Simulation summary

Crystal & Space group & Case & Theory & Remark & Result & experiment \\
\hline
Li₅Nb₂O₈ & P1, triclinic & - & DFT-r2SCAN & the magnetic order is undecided & largest atomic moment 0.45 μB; magnetisation 0.07 T; lead of parallel spins over the best other order 0.0 meV per magnetic atom & - \\
Gd₃Sc₅O₁₂ & Ia-3d, cubic & - & DFT-r2SCAN & - & largest altermagnetic splitting 0.06 eV; mean altermagnetic splitting 0.007 eV; lead of the best altermagnetic order over the best other 0.0 meV per magnetic atom & - \\
LiMgNiFeO₄ & I-4m2, tetragonal & - & r2SCAN+U & - & shear modulus 111 GPa; Young's modulus 274 GPa & - \\
FeNi2Pt2 & P4/m & (111) surface & DFT-r2SCAN & - & work function 4.71 eV & - \\
CoRu & P6₃/mmc, hexagonal & (0001) facet & DFT-r2SCAN & - & surface energy 2.30 J/m2 & - \\
KBa₂BiFe₄O₁₀ & P6₃mc, hexagonal & (10-10) facet & DFT-r2SCAN & - & ionization potential 4.64 eV & - \\
LuCoC & P42/mmc & (001) surface & DFT-PBEsol & - & surface energy 2.14 J/m2 & - \\
WSe₃ (tungsten triselenide) & P6₃/mcm, hexagonal & - & r2SCAN+rVV10 & - & volume 23.7 Å³/atom & - \\
Ni₂Ge (dinickel germanide) & P6₃/mmc, hexagonal & - & DFT-r2SCAN & - & formation energy -0.23 eV/atom & Ni2Ge (Pnma): formation enthalpy = -110.1 kJ/mol \\
BaSnNbN₃ & Pna2₁, orthorhombic & - & DFT-r2SCAN & - & magnetic moment 0.00 μB/atom & - \\
Pt2IrO6 & P42/mnm & - & DFT-r2SCAN & - & magnetic moment 0.00 μB/atom & - \\
Y2CoTi2N5 & C2/m & - & DFT-r2SCAN & - & volume 11.2 Å³/atom & - \\
Rb₃SmSb₂ & Ibam, orthorhombic & - & r2SCAN+rVV10 & - & formation energy -0.78 eV/atom & - \\
YCuS₂ & P3m1, trigonal & - & r2SCANh & - & computed band gap 2.28 eV & - \\
Hf2TeO6 & P21/c & - & r2SCAN+rVV10 & - & volume 12.4 Å³/atom & - \\
MgB₂C₂ & Pnnm, orthorhombic & - & diffusion Monte Carlo on cohesion (with LDA's fixed nodes, against r2SCAN+rVV10) & - & correction by diffusion Monte Carlo to the cohesive energy -0.21 eV per atom & - \\
Mn₂Cu & Fmmm, orthorhombic & - & DFT-r2SCAN & - & shear modulus 56 GPa; Young's modulus 141 GPa & - \\
NaAl(CO₃)₂ & R-3, rhombohedral & - & DFT-HSE06 & - & computed band gap 6.85 eV & - \\
MgAl2S4 & Pc & - & the Wannier-Mott model (on r2SCAN's masses and permittivity) & - & binding energy of the exciton by the Wannier-Mott model 0.187 eV; radius of the exciton by the Wannier-Mott model 9.3 Å & - \\
CaBiFeO4 & Pnma & - & r2SCAN+U & - & magnetic moment 0.00 μB/atom & - \\
TlNiO₃ (thallium nickelate) & Pnma, orthorhombic & - & DFT-r2SCAN & - & density 9.74 g/cm³; cohesive energy 3.95 eV/atom; states at Fermi level 0.12 per eV per atom & - \\
LaGaTe₃ & P-1, triclinic & - & r2SCAN+rVV10 & - & computed band gap 0.57 eV & - \\
BaTa₅Ni₃ & C2/m, monoclinic & - & DFT-r2SCAN & the magnetic order is undecided & magnetic moment 0.01 μB/atom & - \\
cubic diindium trioxide & - & spin polarisation off & r2SCAN+rVV10 & - & volume 13.0 Å³/atom & In2O3 (Ia-3): volume = 12.94 Å³/atom (diffraction) \\
Mn₂Co₄B₃ & Pmma, orthorhombic & double counting: fixed, bands: r2scan, kelvin: 600 & r2SCAN+DMFT at 600 K with a fixed double counting, paramagnetic & - & paramagnet's gap by DMFT 0.0 eV; instantaneous local moment by DMFT 2.63 μB & - \\
Sr₂Cu₂IrO₅ & I4/mmm, tetragonal & - & DFT-r2SCAN & - & formation energy -1.63 eV/atom & - \\
Ti₄Nb₃Sn & Im-3m, cubic & - & DFT-r2SCAN & - & largest atomic moment 0.84 μB; magnetisation 0.00 T; size of the spin polarisation at Fermi level 0.00 %; lead of parallel spins over the best other order -30 meV per magnetic atom & - \\
KLaNiN₂ & Cmce, orthorhombic & - & DFT-r2SCAN & - & magnetic moment 0.00 μB/atom & - \\
CuMoF₅ & C2/c, monoclinic & - & r2SCAN+U & - & formation energy -2.35 eV/atom & - \\
CsCl-type ruthenium monoaluminide & - & - & DFT-r2SCAN & - & volume 13.3 Å³/atom & volume = 13.39 Å³/atom (diffraction) \\
Ag₂ZnO₄ & Fd-3m, cubic & - & DFT-r2SCAN & - & magnetic moment 0.56 μB/atom & - \\
B₆OS₆ & P-3m1, trigonal & - & r2SCAN+rVV10 & - & shear modulus 41 GPa; Young's modulus 100 GPa & - \\